{"formula": "cubic AlMo4S8", "sg": "F-43m", "xc": "DFT-r2SCAN", "formation energy [eV per atom]": -1.01}
{"formula": "C15 HfCo2", "xc": "DFT-PBE", "formation energy [eV per atom]": -0.36, "experiment": "formation enthalpy -118 kJ/mol, or -0.408 eV per atom (by direct synthesis calorimetry)"}
{"formula": "triclinic Li6Co3I14", "sg": "P-1", "xc": "r²SCAN+rVV10", "formation energy [eV per atom]": -0.77}
{"formula": "monoclinic CdAl2SeS3", "sg": "Pc", "xc": "DFT-r2SCAN", "formation energy [eV per atom]": -1.11}
{"formula": "cubic AcPtBi", "sg": "F-43m", "xc": "r²SCAN+rVV10", "formation energy [eV per atom]": -1.05}
{"formula": "tetragonal Cs3Co3FeO8", "sg": "P-4", "xc": "PBE+U", "formation energy [eV per atom]": -1.42}
{"formula": "monoclinic U3Au4Ga4", "sg": "C2/m", "xc": "DFT-r2SCAN", "formation energy [eV per atom]": -0.41}
{"formula": "trigonal K2Sr2Ir2O9", "sg": "P321", "xc": "DFT-r2SCAN", "formation energy [eV per atom]": -1.69}
{"formula": "PI3", "sg": "R3m", "xc": "HSE06+D3", "formation energy [eV per atom]": -0.03, "experiment": "PI3 (P63): formation enthalpy -10.9 kcal/mol (298 K, relative to white phosphorus)"}
{"formula": "monoclinic Hf3BN", "sg": "P2_1/m", "xc": "DFT-PBEsol", "formation energy [eV per atom]": -1.14}
{"formula": "tetragonal Ba3TeF4", "sg": "P4/mmm", "xc": "r²SCAN+rVV10", "formation energy [eV per atom]": -3.71}
{"formula": "orthorhombic MnC2O5", "sg": "Fdd2", "xc": "DFT-PBE", "formation energy [eV per atom]": -1.31}
{"formula": "tetragonal BaCdSiS4", "sg": "I-4", "xc": "DFT-r2SCAN", "formation energy [eV per atom]": -1.33}
{"formula": "cubic MnRuAl2", "sg": "Fm-3m", "xc": "DFT-r2SCAN", "formation energy [eV per atom]": -0.54}
{"formula": "Ca2LaH7", "sg": "P3m1", "xc": "r²SCANh", "formation energy [eV per atom]": -0.67}
{"formula": "β-Sr2GeN2", "xc": "r²SCAN+rVV10", "formation energy [eV per atom]": -0.87}